Computed values

AlBa3O5 in I4/mcm, Y-for-Ba substitution (Y(Ba)) (10-fold site), 1-in-24 replacement by r2SCAN meta-GGA => change in volume per atom -0.143 %
Ag2Cu3Al2 in P3m1 by PET-OMat-S (machine-learned potential) => elastic constant C44 37.51 GPa, Poisson's ratio (Hill average) 0.345
In3Mg8(100) in C2/m, film 4.8 angstroms in thickness by r2SCAN meta-GGA => surface energy 0.77 J/m²
B-V2O5, Ni-for-vanadium substitution (Ni(V)), 1-in-8 replacement by DFT (PBEsol) => theoretical widest gap near the Fermi level 0.254 eV, theoretical gap between filled and empty levels 0.254 eV [measured: undoped V2O5 (Pmmn): optical gap = 2.31 eV (powder, diffuse reflectance)]
AuNiTe4 in P2/m by r2SCAN meta-GGA => density of states within about 0.4 eV of the Fermi level 0.506 states/eV per atom
ZnCd3S2Te2 in Pmm2, neutral Cd vacancy defect (v(Cd)) (next to 4 Te), 32 atoms per supercell by TASK (remark: doubtful: the moment doesn't fit the electron count, so bands are partly filled on this k-mesh) => net spin moment of the cell 0.667 μB, largest spin moment on one atom 0.155 μB
enargite-type Cu3SbS4, Sn-for-Cu substitution (Sn(Cu)) (site 2 of 2), 1-in-12 replacement by r2SCAN+SOC (remark: doubtful: it includes the strain energy of another functional's geometry) => substitution energy 0.73 eV
As4TeS5 in Cm by DFT-LDA (remark: doubtful: it includes the strain energy of another functional's geometry) => formation energy -0.17 eV per atom